First-principles data

Calculations on delafossite ScCuO$_2$ (space group R-3m) with HSE yield a theoretical largest E$_g$ near the Fermi energy of 3.615 eV and a theoretical occupied-unoccupied gap of 3.615 eV. In experiments on it, the optical gap is 3.88 eV (3-layer polytype, powder, UV-vis absorption spectra). Calculations on AgAu3In (space group C2/c) with r²SCAN yield a volume per atom of 18.2 Å³/atom. Calculations on a neutral strontium vacancy in cubic Ba$_2$Sr$_6$Au (space group Fm-3m) (36-atom cell) with r²SCAN yield an average outward movement of the atoms coordinating the defect site of -0.195 angstrom and a maximum host-atom displacement Δr$_{max}$ of 0.316 angstrom. Calculations on the tetragonal Hf$_3$MnIr$_2$ (110) surface (space group P4/mmm) (6.9 Å film) with GGA-PBEsol yield an electronic density of states near the Fermi level (within about 0.2 eV) of 0.756 states/eV per atom, a spin polarisation near the Fermi level of -34.91 % and a largest local magnetic moment (spin contribution) of 2.517 μB. Calculations on manganese-site cobalt in cubic manganese aluminum (space group Pm-3m) (1 in 16) with r²SCAN+rVV10 yield an electronic density of states near the Fermi level (within about 0.4 eV) of 0.516 states/eV per atom, a spin polarisation near the Fermi level of -34.06 %, a total magnetization of the cell of 48.92 μB and a largest local magnetic moment (spin contribution) of 3.419 μB. Calculations on calcium-site lithium in monoclinic Ca$_2$FePbO$_6$ (space group P2$_1$/c) (1 in 8) with HSE (remark: not the ground state; doubtful: the result may have an error that comes from the set-up or the analysis) yield an average bond length at the dopant site (8 nearest neighbors) of 2.558 angstrom. With WC, we obtain for monoclinic SrAsP$_2$ (space group Cm) (remark: doubtful: it includes the strain energy of another functional's geometry) a ΔH$_{mix}$ relative to SrP$_3$ (C2/m) and SrAs$_3$ (C2/m) of 17.34 meV atom⁻¹. With HSE, we obtain for a (110)-oriented film of Ti$_4$CuZn (about 10 Å thick, with Au for the outermost Cu) a magnetic moment per atom of 0.36 μ_B/atom. Calculations on a (11-20)-oriented film of LaHg$_2$ (about 8 Å thick, with Ga for the outermost Hg) with GGA-PBEsol yield a mean nearest-neighbour (NN) spacing of 2.998 angstrom, a thickness d from the bottommost to the topmost atom of 4.929 angstrom and a substituent–host nearest-neighbor distance in the film of 2.834 angstrom. Calculations on the (001) surface of AuIn3 (space group Pmmn) (18.1 Å film) with r²SCAN (remark: doubtful) yield an electronic density of states near the Fermi level (within about 0.2 eV) of 0.358 states/eV per atom. With AM05, we obtain for SrPdAg (space group Imma) an electronic density of states near the Fermi level (within about 0.4 eV) of 0.331 states/eV per atom. With HSE06+D3(BJ), we obtain for monoclinic YTa$_7$Se$_4$ (space group C2/m) (close pair) an electronic density of states near the Fermi level (within about 0.4 eV) of 0.412 states/eV per atom. Calculations on a neutral Mg-on-Pd antisite in SrMg4Pd2 (space group P42/mnm) (28-atom cell) with GGA-PBEsol yield an electronic density of states near the Fermi level (within about 0.4 eV) of 0.433 states/eV per atom. With r²SCAN+rVV10, we obtain for gallium-site lead in orthorhombic Sr$_4$GaSi$_3$ (space group Pmm2) (1 in 4) a substitution energy of -0.04 eV. Calculations on Li substituting for Mg in MgRu2Ge2 (space group I4/mmm) (1 in 5) with r²SCAN yield a substitution energy of 0.26 eV. Calculations on monoclinic CaSc$_2$Zn$_9$ (space group C2/m) with HSE yield a theoretical band gap E$_g$ of 0.00 eV.